Computed values

[HSE] Sn0.952Pt0.048Se2 (P-3m1), random alloy: calculated bandgap energy = 1.33 eV
[HSE] YxBi1−xVO4 (x = 0.5) (I41/amd), random solid solution: calculated bandgap energy = 4.20 eV [experimental value: undoped Y0.5Bi0.5VO4 (alloy, I41/amd): band gap = 2.7 eV (diffuse reflectance onset)]
[HSE] MgSi0.625Ge0.375N2 (Pna21), random alloy: calculated bandgap energy = 5.03 eV
[HSE] InxAl1−xN (x = 0.75) (P63mc), random solid solution: calculated bandgap energy = 1.52 eV
[r2SCAN+rVV10] orthorhombic LaFeC (Fmmm): calculated bandgap energy = 0.00 eV
[HSE] LaTixGa1−xO3 (x = 0.25) (Pnma), random solid solution: calculated bandgap energy = 2.49 eV
[r2SCAN+U+rVV10] monoclinic MnGeCl4 (C2/m): calculated bandgap energy = 3.37 eV
[HSE] InxGa1−xP (x = 0.369) (F-43m), random solid solution: calculated bandgap energy = 2.16 eV
[HSE] CaxSr1−xSiO3 (x = 0.125) (P-1), random solid solution: calculated bandgap energy = 6.21 eV
[r2SCAN+rVV10] GaSBr (Pca21): calculated bandgap energy = 3.17 eV
[r²SCAN] tetragonal CsNa8B21O36 (I-4): calculated bandgap energy = 5.47 eV
[HSE] YTixFe1−xO3 (x = 0.25) (Pnma), random solid solution: calculated bandgap energy = 1.57 eV
[HSE] BaZr0.2Si0.8(PO4)2 (C2/m), random solid solution: calculated bandgap energy = 6.31 eV
[HSE] La3Ir0.625Ta0.375O7 (Cmcm), random solid solution: calculated bandgap energy = 1.68 eV
[r2SCAN+rVV10] stibnite Sb2S3: calculated bandgap energy = 1.47 eV [experimental value: band gap = 1.7 eV (0 K)]
[r²SCAN] monoclinic Cr5Se8 (C2/m): calculated bandgap energy = 0.00 eV
[HSE] InxGa1−xSe (x = 0.75) (P63/mmc), random solid solution: calculated bandgap energy = 1.33 eV
[HSE] Cu2CdGeTe2Se2 (I-42m), random solid solution: calculated bandgap energy = 0.74 eV
[r²SCAN] Sr2CrReO6 (Fm-3m): calculated bandgap energy = 0.00 eV [experimental value: Sr2CrReO6 (Fm-3m): band gap = 0.21 eV (film, optical absorption and electrical transport)]
[HSE] CuxAg1−xInTe2 (x = 0.65) (I-42d), random solid solution: calculated bandgap energy = 1.00 eV
[HSE] AgIn0.65Al0.35Te2 (I-42d), random alloy: calculated bandgap energy = 1.32 eV
[r2SCAN+rVV10] rock-salt GdTe: calculated bandgap energy = 0.00 eV [experimental value: band gap = 0 eV (cubic, metallic, no gap)]
[HSE] CuxAg1−xGaTe2 (x = 0.75) (I-42d), random solid solution: calculated bandgap energy = 1.32 eV
[HSE] HfxW1−xSe2 (x = 0.952) (P-3m1), random solid solution: calculated bandgap energy = 0.74 eV